{"compound": "PdRb3F5", "space_group": "P4/mbm, No. 127", "method": "r2SCAN+rVV10", "cell volume per atom [Å³ per atom]": 18.9}
{"compound": "FeTeBr7", "space_group": "P1, No. 1", "method": "r2SCAN+rVV10", "net magnetic moment μ [μB per atom]": 0.00}
{"compound": "La3Fe2Mo2O12", "space_group": "P1", "method": "the learned potential PET-OMATPES, at its own relaxed structure and not DFT's", "volume after relaxation with a machine learning potential [Å³ per atom]": 12.52, "E_f (MLIP energies, MLIP-relaxed geometries) [eV per atom]": -2.675, "MLIP energy above competing phases (MLIP-relaxed structures) [meV atom⁻¹]": 35}
{"compound": "Ag3Te4Cl", "space_group": "R3m, No. 160", "method": "hybrid DFT (HSE06)", "calculated Eg^dir [eV]": 1.24}
{"compound": "MgNaN", "space_group": "P63/mmc, No. 194", "method": "DFT (r2SCAN)", "density [g/cm^3]": 2.35, "decomposition energy (negative if stable) [meV atom⁻¹]": 230, "cohesion energy [eV per atom]": 2.83}
{"compound": "BaHfN2", "space_group": "P4/nmm", "method": "r2SCAN+rVV10", "cell volume per atom [Å³ per atom]": 17.7}
{"compound": "Ti2Ta5Ga3C4", "space_group": "Pmma", "method": "DFT-PBEsol", "net magnetic moment μ [μB per atom]": 0.00}
{"compound": "NaMgCrF6", "space_group": "C2", "method": "r2SCAN+U", "maximum local magnetic moment [Bohr magnetons]": 2.37, "saturation magnetic polarisation Js [T]": 0.00, "E(lowest non-FM order) − E(FM) [meV per magnetic atom]": -7.3}
{"compound": "Cr3Sr2As2O2", "space_group": "I4/mmm, No. 139", "method": "r2SCAN+rVV10", "maximum local magnetic moment [Bohr magnetons]": 3.11, "saturation magnetic polarisation Js [T]": 0.00, "absolute spin polarisation at the Fermi level [%]": 0.0, "E(lowest non-FM order) − E(FM) [meV per magnetic atom]": -212, "measured": "ordered moment = 3.1 μB (for Cr, 4 K, neutron powder diffraction)"}
{"compound": "HfLaSbO6", "space_group": "P312, No. 149", "method": "DFT (r2SCAN)", "net magnetic moment μ [μB per atom]": 0.00}
{"compound": "Au2Cs3N3", "space_group": "P-3m1, No. 164", "method": "r2SCAN+rVV10", "formation enthalpy [eV per atom]": -0.23}
{"compound": "Re2PrB6", "space_group": "Immm, No. 71", "method": "DFT-PBE", "remark": "4f moments left out", "net magnetic moment μ [μB per atom]": 0.00}
{"compound": "Sn3Pt2IrU3", "space_group": "P-6, No. 174", "method": "DFT-PBE", "net magnetic moment μ [μB per atom]": 0.87}
{"compound": "eta-manganese(II) nitride", "method": "r2SCAN+rVV10", "formation enthalpy [eV per atom]": -0.64, "measured": "formation enthalpy = -191.6 kJ/mol (η, 298 K)"}
{"compound": "TaNaN2", "space_group": "R-3m, No. 166", "method": "r2SCAN with spin-orbit coupling", "spin splitting at the top of the valence band with the r2SCAN meta-GGA [meV]": 0.000, "r2SCAN-calculated Rashba SOC parameter α of the VB edge [eV Å]": 0.00, "CBM spin splitting (r2SCAN) [meV]": 0.000, "CBM Rashba splitting parameter calculated with r²SCAN [eV Å]": 0.00, "valence-band-edge valley splitting calculated with r²SCAN [meV]": 0.000}
{"compound": "TaSBr", "space_group": "R3m, No. 160", "method": "hybrid DFT (HSE06)", "calculated Eg^dir [eV]": 1.28}
{"compound": "germane (GeH4)", "space_group": "P42/mcm, No. 132", "method": "r2SCAN+rVV10", "cell volume per atom [Å³ per atom]": 7.5}
{"compound": "Co6LiGe2Si2P2", "space_group": "P6/mmm, No. 191", "method": "DFT-PBE", "net magnetic moment μ [μB per atom]": 0.00}
{"compound": "In3Au2Sb", "space_group": "Pn-3m, No. 224", "method": "DFT (r2SCAN)", "net magnetic moment μ [μB per atom]": 0.00}
{"compound": "C3O3N3Br3", "space_group": "Cm, No. 8", "method": "r2SCAN+D4", "net magnetic moment μ [μB per atom]": 0.00}
{"compound": "Ta5Ti4C8F2", "space_group": "P-3m1, No. 164", "method": "r2SCAN+rVV10", "formation enthalpy [eV per atom]": -1.25}
{"compound": "NiAl2O4", "space_group": "Imma", "method": "DFT (r2SCAN)", "density [g/cm^3]": 4.52, "cohesion energy [eV per atom]": 6.00, "measured": "NiAl2O4 (Fd-3m): density = 4.45 g/cm³ (293 K)"}
{"compound": "Al2BaSi2", "space_group": "I4/mmm, No. 139", "method": "DFT (r2SCAN)", "formation enthalpy [eV per atom]": -0.36}
{"compound": "O3-VNaS2", "method": "DFT (r2SCAN)", "formation enthalpy [eV per atom]": -1.33}